First-principles data

Task: estimate the DFT-HSE06 result for CaMg₂CdTe₃Se (C2/m).
Answer: unit-cell edge length a 8.489 angstrom, b 12.00 angstrom, c-axis lattice parameter 5.919 angstrom, crystallographic density Dx 5.095 g/cc and ⟨dNN⟩ 2.859 angstrom

Q: What does r2SCAN+D3(BJ) give for NbMoWReSe₈ (Pmm2) ((010) in-plane biaxial strain of -0.75%)?
A: The unit-cell edge length a is 3.337 angstrom, the b is 12.69 angstrom, the c-axis lattice parameter is 5.740 angstrom, the crystallographic density Dx is 8.135 g/cc, the ⟨dNN⟩ is 2.520 angstrom and the minimum first-shell coordination distance d_min of Se is 2.495 angstrom.

Q: What does DFT-r2SCAN give for Ti₄Co₂AgIn₄ (P2/m) ((001) in-plane biaxial strain of +1.2%)?
A: The unit-cell edge length a is 7.324 angstrom, the b is 3.118 angstrom, the c-axis lattice parameter is 8.602 angstrom, the crystallographic density Dx is 7.423 g/cc, the ⟨dNN⟩ is 2.581 angstrom and the minimum first-shell coordination distance d_min of Ti is 2.396 angstrom.

Task: estimate the DFT-r2SCAN result for CaLaAuSSe₂ (Cmcm).
Answer: unit-cell edge length a 4.129 angstrom, b 13.40 angstrom, c-axis lattice parameter 10.82 angstrom, crystallographic density Dx 6.274 g/cc, ⟨dNN⟩ 2.711 angstrom and minimum first-shell coordination distance d_min of Au 2.581 angstrom

Task: estimate the DFT-r2SCAN result for In7GaP5Sb3 (R3m) (+1.5% biaxial strain in the (0001) plane).
Answer: unit-cell edge length a 4.371 angstrom, c-axis lattice parameter 84.06 angstrom, crystallographic density Dx 4.991 g/cc, ⟨dNN⟩ 2.582 angstrom, minimum first-shell coordination distance d_min of Ga 2.368 angstrom and maximum first-shell bond length around gallium 2.671 angstrom

Q: What does DFT-r2SCAN give for Co₃Ni₂ (P4/mmm)?
A: The unit-cell edge length a is 2.447 angstrom, the c-axis lattice parameter is 17.84 angstrom, the crystallographic density Dx is 9.146 g/cc and the ⟨dNN⟩ is 2.447 angstrom.

In the lab, Lu2CCl2 (3R, R-3m) at ambient pressure shows a = 3.602, c = 27.16 Å.
Task: estimate the HSE06+D3 result for 3R-Lu₂CCl₂ (pressurized to 3 GPa).
Answer: unit-cell edge length a 3.565 angstrom, c-axis lattice parameter 26.30 angstrom, crystallographic density Dx 7.449 g/cc, ⟨dNN⟩ 2.529 angstrom, minimum first-shell coordination distance d_min of Cl 2.678 angstrom and maximum first-shell bond length around chlorine 2.678 angstrom

Task: estimate the DFT-PBEsol result for Rb₃ErV₂O₈ (P3̄m1) ((112̄0) in-plane biaxial strain of -1.2%) (remark: not the ground state).
Answer: unit-cell edge length a 5.909 angstrom, c-axis lattice parameter 7.699 angstrom, crystallographic density Dx 4.616 g/cc, ⟨dNN⟩ 1.975 angstrom, minimum first-shell coordination distance d_min of Er 2.213 angstrom and maximum first-shell bond length around erbium 2.230 angstrom

Q: What does DFT-PBEsol give for La₃Pt₂AuIn₃ (P6̄2m)?
A: The unit-cell edge length a is 7.668 angstrom, the c-axis lattice parameter is 4.169 angstrom, the crystallographic density Dx is 10.55 g/cc and the ⟨dNN⟩ is 2.948 angstrom.

Q: What does DFT-r2SCAN give for ordered Ta₁.₅Nb₀.₅Mo (P4/mmm)?
A: The unit-cell edge length a is 3.238 angstrom, the c-axis lattice parameter is 9.816 angstrom, the crystallographic density Dx is 13.36 g/cc and the ⟨dNN⟩ is 2.791 angstrom.

As measured, ZnS (R3m) has a = 3.82, c = 46.8 Å (15R, hexagonal axes). As measured, ZnS (α, P63mc) has a density of 3.98 g/cm³ (300 K).
Task: estimate the DFT-HSE06 result for 15R-zinc sulphide (R3m).
Answer: unit-cell edge length a 3.839 angstrom, c-axis lattice parameter 47.13 angstrom, crystallographic density Dx 4.035 g/cc, ⟨dNN⟩ 2.352 angstrom, minimum first-shell coordination distance d_min of Zn 2.350 angstrom and maximum first-shell bond length around zinc 2.357 angstrom

Q: What does r2SCAN+D3(BJ) give for ZrSnSSe₃ (Cm) ((100) in-plane biaxial strain of -0.8%)?
A: The unit-cell edge length a is 13.98 angstrom, the b is 3.731 angstrom, the c-axis lattice parameter is 6.541 angstrom, the crystallographic density Dx is 5.248 g/cc, the ⟨dNN⟩ is 2.614 angstrom and the minimum first-shell coordination distance d_min of Sn is 2.610 angstrom.

Task: estimate the DFT-r2SCAN result for PbAg2GeO4 (I222) (at 4 GPa).
Answer: unit-cell edge length a 5.853 angstrom, b 5.983 angstrom, c-axis lattice parameter 6.515 angstrom, crystallographic density Dx 8.146 g/cc, ⟨dNN⟩ 1.996 angstrom and minimum first-shell coordination distance d_min of Ag 2.246 angstrom

Q: What does DFT-r2SCAN give for Na₃Sc₃Ga₂N₆ (P6̄)?
A: The unit-cell edge length a is 6.903 angstrom, the c-axis lattice parameter is 4.525 angstrom, the crystallographic density Dx is 3.800 g/cc, the ⟨dNN⟩ is 2.017 angstrom, the minimum first-shell coordination distance d_min of Ga is 1.864 angstrom and the maximum first-shell bond length around gallium is 1.908 angstrom.

In experiments on AgSb2F12 (P-1), a = 5.224, b = 5.467, c = 8.779 Å (single crystal, single-crystal X-ray diffraction, on the paper's own axes).
Q: What does r2SCAN+D3(BJ) give for AgSb₂F₁₂ (silver(II) hexafluoroantimonate) (P1̄)?
A: The unit-cell edge length a is 5.078 angstrom, the b is 5.427 angstrom, the c-axis lattice parameter is 8.603 angstrom, the crystallographic density Dx is 4.563 g/cc, the ⟨dNN⟩ is 1.912 angstrom and the minimum first-shell coordination distance d_min of Ag is 2.115 angstrom.

Task: estimate the rVV10 result for C₆H₆INO (P2₁) (remark: doubtful).
Answer: unit-cell edge length a 4.089 angstrom

Q: What does DFT-r2SCAN give for Fe₂Rh₅Pt (I4/mmm) ((001) in-plane biaxial strain of +3%)?
A: The unit-cell edge length a is 5.535 angstrom, the c-axis lattice parameter is 7.332 angstrom, the crystallographic density Dx is 12.14 g/cc, the ⟨dNN⟩ is 2.681 angstrom, the minimum first-shell coordination distance d_min of Rh is 2.681 angstrom and the maximum first-shell bond length around rhodium is 2.768 angstrom.

Task: estimate the DFT-r2SCAN result for SrMg₂SnGe (I4mm).
Answer: unit-cell edge length a 4.635 angstrom, c-axis lattice parameter 35.79 angstrom, crystallographic density Dx 4.244 g/cc and ⟨dNN⟩ 2.925 angstrom

Experimentally, Cu2ZnSnS4 (kesterite, I-4) has a density of 4.547 g/cm³ (powder, X-ray density, X-ray diffraction).
Task: estimate the DFT-r2SCAN result for Cu2ZnSnS4 (Fmm2).
Answer: unit-cell edge length a 7.639 angstrom, b 7.641 angstrom, c-axis lattice parameter 10.85 angstrom, crystallographic density Dx 4.607 g/cc and ⟨dNN⟩ 2.320 angstrom

Q: What does DFT-r2SCAN give for TaNbRu3Co3 (P-4m2)?
A: The unit-cell edge length a is 3.768 angstrom, the c-axis lattice parameter is 7.440 angstrom, the crystallographic density Dx is 11.85 g/cc and the ⟨dNN⟩ is 2.625 angstrom.

Q: What does DFT-HSE06 give for In7P4As3 (R3m) (R3m order with 29% unlike pairs)?
A: The unit-cell edge length a is 4.232 angstrom, the c-axis lattice parameter is 72.61 angstrom, the crystallographic density Dx is 5.097 g/cc and the ⟨dNN⟩ is 2.577 angstrom.

Task: estimate the DFT-r2SCAN result for ZrNi₈ (I4/mmm) (NSP calculation).
Answer: unit-cell edge length a 7.595 angstrom, c-axis lattice parameter 3.587 angstrom, crystallographic density Dx 9.002 g/cc and ⟨dNN⟩ 2.437 angstrom

Q: What does DFT-HSE06 give for Cs4K2SbP (P-6m2) (+1% uniaxial strain along [0001])?
A: The unit-cell edge length a is 6.063 angstrom, the c-axis lattice parameter is 11.88 angstrom, the crystallographic density Dx is 3.349 g/cc, the ⟨dNN⟩ is 3.664 angstrom, the minimum first-shell coordination distance d_min of Cs is 3.768 angstrom and the maximum first-shell bond length around cesium is 4.099 angstrom.

Q: What does DFT-r2SCAN give for HfCoNiSi₂ (Cccm) ((001) in-plane biaxial strain of -1.2%)?
A: The unit-cell edge length a is 5.147 angstrom, the b is 9.530 angstrom, the c-axis lattice parameter is 5.282 angstrom, the crystallographic density Dx is 9.031 g/cc, the ⟨dNN⟩ is 2.336 angstrom and the minimum first-shell coordination distance d_min of Ni is 2.232 angstrom.

Task: estimate the DFT-r2SCAN result for In₇Pb₅ (Pmm2) ((001) in-plane biaxial strain of +0.75%).
Answer: unit-cell edge length a 3.366 angstrom, b 10.56 angstrom, c-axis lattice parameter 9.713 angstrom, crystallographic density Dx 8.852 g/cc, ⟨dNN⟩ 3.352 angstrom and minimum first-shell coordination distance d_min of In 3.324 angstrom

Q: What does HSE06+D3 give for ScInTe3 (Cmc21) (-4.5% uniaxial strain along [100])?
A: The unit-cell edge length a is 4.097 angstrom, the b is 22.33 angstrom, the c-axis lattice parameter is 7.120 angstrom, the crystallographic density Dx is 5.531 g/cc, the ⟨dNN⟩ is 2.789 angstrom and the minimum first-shell coordination distance d_min of Te is 2.732 angstrom.

Q: What does r2SCAN+D3(BJ) give for InGa7Se7S (P3m1)?
A: The unit-cell edge length a is 3.762 angstrom, the c-axis lattice parameter is 32.23 angstrom, the crystallographic density Dx is 4.992 g/cc, the ⟨dNN⟩ is 2.457 angstrom, the minimum first-shell coordination distance d_min of Ga is 2.383 angstrom and the maximum first-shell bond length around gallium is 2.605 angstrom.

Task: estimate the r2SCAN+rVV10 result for PdGa2F8 (C2/m) (at 4 GPa).
Answer: unit-cell edge length a 11.03 angstrom, b 5.070 angstrom, c-axis lattice parameter 4.624 angstrom, crystallographic density Dx 5.557 g/cc, ⟨dNN⟩ 1.869 angstrom and minimum first-shell coordination distance d_min of Ga 1.771 angstrom

Task: estimate the rev-vdW-DF2 result for CF₄ (carbon tetrafluoride) (Fdd2) (remark: doubtful).
Answer: unit-cell edge length a 8.545 angstrom, b 14.49 angstrom and c-axis lattice parameter 4.224 angstrom

Q: What does DFT-r2SCAN give for HfNb₂P (Cmcm) ((001) in-plane biaxial strain of +1.5%)?
A: The unit-cell edge length a is 3.557 angstrom, the b is 10.04 angstrom, the c-axis lattice parameter is 7.921 angstrom, the crystallographic density Dx is 9.281 g/cc, the ⟨dNN⟩ is 2.607 angstrom and the minimum first-shell coordination distance d_min of Nb is 2.551 angstrom.

Q: What does DFT-PBEsol give for Cu₃ZnAl₂ (Immm)?
A: The unit-cell edge length a is 4.128 angstrom, the b is 5.971 angstrom, the c-axis lattice parameter is 12.38 angstrom, the crystallographic density Dx is 6.746 g/cc, the ⟨dNN⟩ is 2.541 angstrom and the minimum distance from Cu to any other atom is 2.538 angstrom.

Task: estimate the DFT-r2SCAN result for LuScTa₂O₈ (P2) ((100) in-plane biaxial strain of +1.5%).
Answer: unit-cell edge length a 4.843 angstrom, b 5.797 angstrom, c-axis lattice parameter 5.258 angstrom, crystallographic density Dx 7.992 g/cc, ⟨dNN⟩ 1.971 angstrom and minimum first-shell coordination distance d_min of Sc 2.114 angstrom